First-principles data

1. ordered TlBr0.5Cl0.5 (space group #38): r2SCAN+rVV10 volume per atom 31.1 Å3/atom
2. RbAlF4 (rubidium tetrafluoroaluminate) (space group #123): r2SCAN meta-GGA formation energy per atom -3.65 eV atom⁻¹
3. SrZnB2O5 (space group #20): GGA-PBE net magnetization 0.00 μB/atom
4. potassium nickel beryllium antimonide (KNi3Be2Sb2) (space group #166): r2SCAN+rVV10 net magnetization 0.00 μB/atom
5. NaSbTeO6 (space group #149): r2SCAN meta-GGA volumetric mass density 5.06 g/cm3, cohesive energy E_c 4.01 eV atom⁻¹
6. BeHBO3 (space group #4): HSE06 hybrid DFT calculated minimum direct energy gap 8.88 eV
7. AgAlS2 (silver aluminum disulfide) (space group #156): r2SCAN+rVV10 formation energy per atom -0.85 eV atom⁻¹
8. β-chromic arsenate: r2SCAN meta-GGA calculated E_g 2.30 eV
9. rubidium iron selenide (RbFeSe2) (space group #119): r2SCAN+rVV10 formation energy per atom -0.85 eV atom⁻¹
10. Zr4BeP (space group I422): r2SCAN meta-GGA net magnetization 0.00 μB/atom
11. La2Sm3CuBi3 (space group P63/mcm): the Hubbard-I limit (on PBEsol, with multiplets scaled to measurement) 4f electron-addition energy relative to the Fermi level 0.51 eV, Hubbard-I lanthanide valency 3
12. cesium rubidium bismuth fluoride (Cs2RbBiF6) (space group #225): r2SCAN meta-GGA volumetric mass density 4.73 g/cm3, signed distance to the hull of all other phases (positive above) 19 meV per atom, cohesive energy E_c 3.77 eV atom⁻¹
13. lithium silver iridium oxide (Li2Ag2IrO4) (space group #84): r2SCAN meta-GGA net magnetization 0.00 μB/atom
14. uranium iron silicide (U4FeSi3) (space group #8): r2SCAN meta-GGA net magnetization 0.07 μB/atom
15. HgCdAsI (space group #10): r2SCAN+rVV10 net magnetization 0.00 μB/atom
16. AlVN2 (space group R-3m): r2SCAN meta-GGA K_0 274 GPa
17. Zr-Nb-Co-Sn compound ZrNbCo2Sn2 (space group #115): GGA-PBEsol (remark: the magnetic order is undecided) net magnetization 0.08 μB/atom
18. CaEu2H6 (space group P-62m): r2SCAN meta-GGA volumetric mass density 5.10 g/cm3, signed distance to the hull of all other phases (positive above) 4 meV per atom, cohesive energy E_c 2.95 eV atom⁻¹
19. Rb(ClO4)Ne (space group #63): HSE06 hybrid DFT calculated minimum direct energy gap 7.54 eV
20. KMn2H5 (space group P321): r2SCAN meta-GGA formation energy per atom -0.03 eV atom⁻¹
21. U2AsN2 (space group #164): r2SCAN meta-GGA volumetric mass density 11.07 g/cm3, signed distance to the hull of all other phases (positive above) -73 meV per atom, cohesive energy E_c 6.25 eV atom⁻¹, density of states at the Fermi energy 0.42 per eV per atom
22. gamma-elemental gallium (space group #63): r2SCAN meta-GGA volumetric mass density 6.34 g/cm3, signed distance to the hull of all other phases (positive above) 83 meV per atom, cohesive energy E_c 2.76 eV atom⁻¹, density of states at the Fermi energy 0.29 per eV per atom [observed: Ga (Cmce): cohesive energy = 277 kJ/mol (atomisation enthalpy); Ga (orthorhombic, Cmce): density = 5.903 g/cm³ (298 K)]
23. UFeAl (space group Cmcm): r2SCAN meta-GGA formation energy per atom -0.15 eV atom⁻¹ [observed: UFeAl (P-62m): formation enthalpy = -74.1 kJ/mol (high-temperature calorimetry)]
24. Li10Co2O7 (space group I-4m2): r2SCAN meta-GGA volume per atom 8.7 Å3/atom
25. La-Ga compound LaGa4 (space group #139): r2SCAN meta-GGA formation energy per atom -0.56 eV atom⁻¹
26. rubidium copper tantalum selenide (RbCu2TaSe4) (space group #40): r2SCAN+rVV10 formation energy per atom -0.85 eV atom⁻¹
27. Cu2Zn2Al4Te9 (space group P1): HISS calculated bandgap energy E_g from HISS 2.54 eV, calculated difference between the lowest direct and fundamental band gaps (E_dir − E_g) in HISS 0.14 eV
28. beryllium iron chloride (BeFeCl4) (space group #63): r2SCAN+rVV10 volumetric mass density 2.89 g/cm3, cohesive energy E_c 3.73 eV atom⁻¹
29. MgCdSiS4 (space group #82): r2SCAN meta-GGA volume per atom 22.7 Å3/atom
30. LaTaON2 (lanthanum tantalum oxynitride) (space group #69): HSE06 hybrid DFT calculated E_g 1.64 eV [observed: LaTaON2 (perovskite): optical gap = 2.0 eV (powder, 298 K, diffuse reflectance onset)]
31. Fe3V3Mo2O18 (space group P21/m): r2SCAN+U formation energy per atom -1.99 eV atom⁻¹
32. cesium potassium arsenide (CsK2As) (space group #225): HSE06 hybrid DFT net magnetization 0.00 μB/atom